Simulation summary

* PbCu2O2 (C2/c): PBEsol+D3(BJ) computed energy band gap 0.57 eV; vs experiment: band gap = 1.7 eV (powder, optical measurement)
* CuAu-ordered Ga2SbAs (P-4m2), +1.6% biaxial strain in the (100) plane: AM05 (remark: without LO-TO splitting) highest optical phonon frequency at Γ 231 cm-1
* Fe12LaSi6 (R-3m): PBE maximum spin magnetic moment on a single atom 2.310 Bohr magnetons
* β-Ge3N4: PET-OMat-S+D3(BJ) (machine-learned potential) volume per atom 12.5 Å^3/atom
* CsLaNi4As4 (C2/m): MACE-MPA-0 (machine-learned potential) E_f -0.49 eV per atom
* wurtzite GaP (P63mc): WC transverse acoustic velocity v_T in polycrystalline form 3.496 km/s, elastic-constant Debye temperature T_D 422.1 K; vs experiment: GaP (F-43m): transverse speed of sound = 3.75 km/s; GaP (cubic, F-43m): Debye temperature = 445 K (300 K)
* Ge11Si (P3m1): SevenNet-0 (machine-learned potential) VRH shear modulus G 17.45 GPa, Young's modulus (Voigt–Reuss–Hill average) 46.87 GPa, C11 70.22 GPa, C12 35.40 GPa, C13 37.44 GPa, C33 90.64 GPa
* ilmenite TiNiO3 (R-3): PBE volume per atom 10.3 Å^3/atom; vs experiment: volume = 10.11 Å³/atom (diffraction)
* FeRu (Pm-3m): PET-OMat-S (machine-learned potential) (remark: without LO-TO splitting) highest optical phonon frequency at Γ 201 cm-1
* AlAgCu2 (Fm-3m), using the Cu2NiAl cell parameters: RPBE computed energy band gap 0.00 eV
* CoAgCu (P3m1): PET-OMat-S (machine-learned potential) (remark: not the ground state) E_f 0.28 eV per atom
* AlGa2As3 (P3m1), using the Ga2AlP3 cell parameters: PBE m_h* (harmonic average over directions) 0.182 m_e
* Co2NiAl (P-6m2): PBE volume per atom 11.7 Å^3/atom
* SnGeSe2, sheet: PBE computed direct gap E_g,dir 1.174 eV
* GeSi3C4 (P3m1), biaxial ε_∥ = -0.75%, (0001) plane: PBEsol static dielectric constant κ 10.6
* GaInSe2 (P-6m2): LDA E_f -0.51 eV per atom